Computed values

Na2TeO3 [Cc]
functional: r2SCAN
cell volume per atom: 14.8 A^3/atom
expt.: Na2TeO3 (P21/c): volume 14.67 Å³/atom (diffraction)